{"compound": "Pd₂ReTi₃", "space_group": "P4/mmm", "method": "DFT-PBEsol", "remark": "without LO-TO splitting", "maximum zone-center phonon frequency (no LO-TO splitting) [cm-1]": 305}
{"compound": "TaLi₂NaO₄", "space_group": "C2/m", "method": "DFT-PBEsol", "atomic volume [Å³/atom]": 11}
{"compound": "tetragonal zirconium oxide", "method": "SCAN+rVV10", "atomic volume [Å³/atom]": 11, "observed": "volume = 11.16 Å³/atom (diffraction)"}
{"compound": "Sc2CuAgSe4", "space_group": "Cm", "method": "DFT-HSE06", "formation energy from the elements [eV/atom]": -1.3}
{"compound": "SnSi₃Ge₆", "space_group": "Cm", "system": "under 8 GPa pressure", "method": "DFT-PBEsol", "atomic volume [Å³/atom]": 21}
{"compound": "CuB2O4", "space_group": "C2/c", "method": "DFT-HSE06", "remark": "not the ground state", "mean Cu-site bond distance (CN = 6) [Å]": 2.187}
{"compound": "Zn₂AuTa", "space_group": "Fm3̄m", "method": "rSCAN", "D(E) averaged from about 0.2 eV below to about 0.2 eV above E_F [states/eV per atom]": 0.626, "mean Fermi velocity ⟨v_F⟩ [10⁵ m/s]": 3.418}
{"compound": "Zn₅CaP₄", "space_group": "P3̄m1", "method": "PET-OMat-S (machine-learned potential)", "remark": "without LO-TO splitting", "maximum zone-center phonon frequency (no LO-TO splitting) [cm-1]": 283}